Computed values

When YOI (P4/nmm) is calculated with r2SCAN+D4, the conduction-band density of states effective mass is 6.00 m_0, the minimum CB to CB+1 separation ΔE_min around the CBM is 0.00 eV, the effective electron mass mn* in the direction of lowest mass is 1.29 m_0, the electron effective mass in the heaviest direction is 2.29 m_0, the energy of the next band above the CBM at the same k-point, relative to the CBM is 0.01 eV and the density of states effective mass of holes mdh is 3.88 m_0. When alpha-TiNBr (Pmmn) is calculated with r2SCAN+D4, the conduction-band density of states effective mass is 1.26 m_0, the minimum CB to CB+1 separation ΔE_min around the CBM is 1.26 eV, the effective electron mass mn* in the direction of lowest mass is 0.23 m_0, the energy of the next band above the CBM at the same k-point, relative to the CBM is 1.38 eV, the density of states effective mass of holes mdh is 1.16 m_0 and the minimum energy spacing between the highest and second-highest valence bands near the band edge is 0.17 eV. We ran r2SCAN+rVV10 on cubic CsPbBr3 (Pm-3m) and found that its conduction-band density of states effective mass is 0.81 m_0, its effective electron mass mn* in the direction of lowest mass is 0.27 m_0, its electron effective mass in the heaviest direction is 0.27 m_0, its energy of the next band above the CBM at the same k-point, relative to the CBM is 0.00 eV, its density of states effective mass of holes mdh is 0.17 m_0 and its minimum eigenvalue of the hole effective-mass tensor is 0.17 m_0. Experimentally, CsPbBr3 (Pnma) has a hole mass of 0.26 m_e (angle-resolved photoelectron spectroscopy).